First-principles data

| crystal | space group | system | theory | remark | result | experiment |
|---|---|---|---|---|---|---|
| As2Sr2CaCu2O8 | I4/mmm | - | r²SCAN | doubtful: it includes the strain energy of another functional's geometry | ΔE_f -1.7 eV per atom | - |
| B2CoMn | I-4m2 | - | GGA-PBE | - | crystal density 6.996 g/cm^3; ⟨d_NN⟩ 1.962 Å; cell length a 2.949 Å; c lattice constant 14.79 Å; avg. NN distance at the Mn site (7 neighbors) 2.177 Å | - |
| InAlN2 | P3m1 | -1.5% biaxial strain in the (0001) plane | LDA | - | calculated minimum direct band gap 0.998 eV | Al0.5In0.5N (alloy, wurtzite, P63mc): optical gap = 2.56 eV (film, sputtered on sapphire, degenerate n-type 10^20-10^21 cm-3, Burstein-Moss shifted) |
| TiTa | Cmmm | -1.2% uniaxial strain along [100] | GGA-PBE | - | cell length a 3.237 Å; length of lattice vector b 4.669 Å; c lattice constant 4.667 Å; crystal density 10.77 g/cm^3; ⟨d_NN⟩ 2.840 Å; shortest Ta nearest-neighbour distance 2.840 Å | - |
| CaClF | P63/mmc | uniaxially strained by +1.5% along [1-100] | GGA-PBE | - | mean transverse normal strain -0.589 % | - |
| AlB3Cr | Cm | - | r²SCAN | doubtful | N(E) within ~0.2 eV of E_F 0.144 states/eV per atom | - |
| beta-tridymite SiO2 | P63/mmc | +2.4% uniaxial strain along [11-20] | r²SCAN | - | strain energy per atom 4.631 meV/atom; uniaxial normal stress (compression negative) 3.830 GPa | - |
| Al2NP | R3m | - | MACE-MPA-0 (machine-learned potential) | - | Hill-averaged shear modulus G_H 53.11 GPa; Young's modulus (Voigt–Reuss–Hill average) 137.8 GPa; C11 174.6 GPa; C12 76.62 GPa; C13 67.11 GPa; C33 262.1 GPa | - |
| L12 FeNi3 | Pm-3m | - | GGA-PBEsol | - | net spin moment 1.2 μ_B/atom | saturation moment per atom = 1.2 μB (Cu3Au type, ordered, approximate) |
| TaNbC2 | P-6 | -0.8% biaxial strain in the (0001) plane | GGA-PBEsol | - | N(E) within ~0.4 eV of E_F 0.500 states/eV per atom; strain energy per atom 1.512 meV/atom; direction-averaged in-plane stress σ_ip (positive for tension) -2.876 GPa | - |
| GeMg2O6Si | R3 | - | r2SCAN+rVV10 | - | hole effective mass (harmonic mean over directions) 2.167 m_e | - |
| AlB3N4 | Imm2 | at 0.5 GPa | PBE+D3(BJ) | - | conduction-band effective mass 0.63 m_e | - |
| K2TaNbO6 | Pm | -4.5% biaxial strain in the (001) plane | GGA-PBEsol | - | mean atomic volume 13 A^3/atom | - |
| zinc-blende SiSn | - | - | CHGNet 0.3.0 (machine-learned potential) | - | mean atomic volume 28 A^3/atom | - |
| F2H2KSc | R3m | - | LDA | doubtful: it includes the strain energy of another functional's geometry | ΔE_f -2.1 eV per atom | - |
| ZrGeO4 (zirconium germanate) | Cmmm | - | LDA (VWN) | - | conduction-band effective mass 0.37 m_e | - |
| tetragonal sodium alanate | - | under biaxial strain of -3% in the (001) plane | GGA-PBE | - | static ε_r 10 | - |
| Mn3Sn | P63/mmc | - | LAK | - | highest spin magnetic moment among all atomic sites 3.129 μB | ordered moment = 3 μB (for Mn, by neutron diffraction) |
| CdPbTe2 | Fd-3m | - | PET-MAD-S 1.6 (machine-learned potential) | - | ΔE_f -0.5 eV per atom | - |
| HfPtS4 | P2/m | - | vdW-DF-C09 | - | conduction-band effective mass 0.43 m_e | - |
| Cd2MgS4Zn | P3m1 | - | GGA-PBEsol | - | conduction-band effective mass 0.17 m_e | - |
| Hf2O8VZr | Cmmm | under biaxial strain of -1.2% in the (001) plane | SCAN | - | net spin moment 0.1 μ_B/atom | - |
| NiAs-type AlAs | P63/mmc | - | CHGNet 0.3.0 (machine-learned potential) | - | mean atomic volume 19 A^3/atom | AlAs (F-43m): volume = 22.67 Å³/atom (diffraction) |
| SnTe2Zn | R-3m | - | PET-OMat-S (machine-learned potential) | - | mean atomic volume 28 A^3/atom | - |